{"compound": "orthorhombic AgYLiP2", "space_group": "Pmmm", "method": "DFT-r2SCAN", "calculated band gap [eV]": 0.00}
{"compound": "wurtzite GaN", "system": "-3% biaxial strain in the (11-20) plane", "method": "DFT (LDA)", "calculated band gap [eV]": 1.91, "experiment": "unstrained GaN (P63mc): band gap 3.4 eV (bulk)"}
{"compound": "3R-WS2", "space_group": "R3m", "system": "-0.8% uniaxial strain along [11-20]", "method": "MACE-MPA-0+D3(BJ) (machine-learned potential)", "volume [Å³ per atom]": 17.6, "experiment": "unstrained WS2 (R3m): volume 17.74 Å³/atom (diffraction)"}
{"compound": "tetragonal NbRuBa2O6", "space_group": "P4/mmm", "system": "+3% uniaxial strain along [110]", "method": "HSE03", "calculated band gap [eV]": 0.00}
{"compound": "L11 CuNi", "space_group": "R-3m", "system": "+2% biaxial strain in the (0001) plane, other dimensions held", "method": "DFT-PBEsol", "remark": "doubtful", "density of states within about 0.2 eV of the Fermi level [states/eV per atom]": 0.896, "spin polarisation near the Fermi level [%]": -18.48, "energy relative to the unstrained cell [meV/atom]": 11.66}
{"compound": "NbWSe4", "space_group": "P-6m2", "method": "GFN1-xTB (tight binding)", "volume [Å³ per atom]": 18.3}
{"compound": "TiGe", "space_group": "F-43m", "method": "r2SCAN+SOC", "calculated band gap [eV]": 0.34}
{"compound": "Ba3ZrSn2O9", "space_group": "P4/mmm", "method": "DFT-r2SCAN", "mean electron effective mass [electron masses]": 0.28}
{"compound": "monoclinic MoZrS4", "space_group": "P2/m", "method": "rVV10", "density [g/cm³]": 4.276, "mean distance to the nearest neighbour [Å]": 2.494, "lattice constant a [Å]": 5.825, "lattice constant b [Å]": 3.475, "lattice constant c [Å]": 6.052, "β of the conventional cell [°]": 90.19}
{"compound": "trigonal Zn4Mg2SSe5", "space_group": "P3m1", "method": "PW91", "formation energy [eV per atom]": -0.91}
{"compound": "tetragonal Eu4BaCl10", "space_group": "I4/mmm", "method": "PBE+U", "volume [Å³ per atom]": 29.8}
{"compound": "alpha-quartz SiO2", "space_group": "P3_221", "system": "+3% uniaxial strain along [1-100]", "method": "non-SCC DFTB (tight binding)", "lowest optical phonon at the zone centre (negative if imaginary) [cm⁻¹]": 91.45}
{"compound": "wurtzite BeTe", "space_group": "P63mc", "method": "PBE+D2", "volume [Å³ per atom]": 22.2}
{"compound": "tetragonal ScSi2NbO8", "space_group": "I-4m2", "system": "-3.6% biaxial strain in the (110) plane", "method": "DFT-PBEsol", "mean electron effective mass [electron masses]": 1.49}
{"compound": "GeScInTe4", "space_group": "Cccm", "method": "PET-MAD-S 1.6 (machine-learned potential)", "formation energy [eV per atom]": -0.57}
{"compound": "HfTa2C3", "space_group": "Immm", "method": "optB88-vdW", "volume [Å³ per atom]": 11.5}
{"compound": "trigonal InLiSeTe", "space_group": "P3m1", "method": "DFT-PBEsol", "formation energy [eV per atom]": -0.68}
{"compound": "orthorhombic ordered Ga0.5Al0.5N", "space_group": "Pmn2_1", "system": "-1.5% biaxial strain in the (100) plane", "method": "DFT-PBEsol", "volume [Å³ per atom]": 10.7}
{"compound": "orthorhombic VKO3", "space_group": "Pbcm", "method": "PBE+U", "volume [Å³ per atom]": 17.0, "experiment": "volume 15.87 Å³/atom (diffraction)"}
{"compound": "trigonal NiMnCs2I6", "space_group": "P-3m1", "method": "DFT-PBE", "mean electron effective mass [electron masses]": 1.60}
{"compound": "TiSiS4", "space_group": "P-4m2", "method": "PBE+D3(BJ)", "volume [Å³ per atom]": 21.5}
{"compound": "tetragonal Al3CdNi12", "space_group": "P4/mmm", "method": "PET-OMat-S (machine-learned potential)", "remark": "without LO-TO splitting", "highest zone-center phonon frequency [cm⁻¹]": 329}
{"compound": "monoclinic ordered GaP0.25As0.75", "space_group": "Pc", "method": "PET-OMAD-S (machine-learned potential)", "energy relative to the Pmm2 order [meV/atom]": -0.093}
{"compound": "BiSbTe3", "space_group": "C2/m", "system": "C2/m order with 67% unlike pairs", "method": "DFT-HSE06", "calculated band gap [eV]": 0.28}
{"compound": "HfVN2", "space_group": "P-6m2", "method": "DFT (LDA)", "density of states within about 0.2 eV of the Fermi level [states/eV per atom]": 0.420, "mean Fermi velocity [10⁵ m/s]": 3.410}
{"compound": "orthorhombic Ga5Pb3", "space_group": "C222", "method": "DFT-PBEsol", "formation energy [eV per atom]": 0.08}
{"compound": "Al3V3N8", "space_group": "Pm", "system": "+1% biaxial strain in the (100) plane", "method": "DFT-PBEsol", "volume [Å³ per atom]": 11.9}
{"compound": "Ag8SnSe6", "space_group": "Pmn21", "system": "+5.4% shear strain between [010] and [001]", "method": "PET-OMAD-S (machine-learned potential)", "energy relative to the unstrained cell [meV/atom]": 2.260, "shear stress [GPa]": 0.633}
{"compound": "SnCdSSe", "system": "sheet", "method": "DFT-PBEsol", "lattice constant a [Å]": 4.158, "lattice constant b [Å]": 4.299, "mean distance to the nearest neighbour [Å]": 2.558, "height between the outermost atoms [Å]": 2.713}
{"compound": "MnPt2Ni9", "space_group": "Cmmm", "method": "PET-OMat-S (machine-learned potential)", "volume [Å³ per atom]": 11.9}
{"compound": "γ-AlTi", "space_group": "P4/mmm", "method": "PET-OMAD-S (machine-learned potential)", "remark": "without LO-TO splitting", "highest zone-center phonon frequency [cm⁻¹]": 304}
{"compound": "Ba2FeVO6", "space_group": "Pmm2", "system": "-1.6% uniaxial strain along [100]", "method": "DFT (LDA)", "net magnetic moment [μB per atom]": 0.37}